[SevenNet-0 (machine-learned potential)] ordered CdS0.5Se0.5 (P-6m2) (remark: without LO-TO splitting): highest-frequency Γ mode without LO–TO splitting = 215 cm⁻¹
[DFT (LDA)] L10 PtFe, +1% biaxial strain in the (001) plane, other dimensions held (remark: without LO-TO splitting): highest-frequency Γ mode without LO–TO splitting = 231 cm⁻¹
[SevenNet-l3i5 (machine-learned potential)] BaTiO3 (Pm-3m), on the lattice of SrTiO3 (remark: without LO-TO splitting): highest-frequency Γ mode without LO–TO splitting = 507 cm⁻¹ [experiment: unstrained BaTiO3 (P4mm): highest zone-centre phonon = 515 cm⁻¹ (single crystal, Raman)]
[PET-MAD-S 1.6 (machine-learned potential)] ordered InP0.4As0.6 (Imm2), +2% biaxial strain in the (010) plane (remark: without LO-TO splitting): highest-frequency Γ mode without LO–TO splitting = 307 cm⁻¹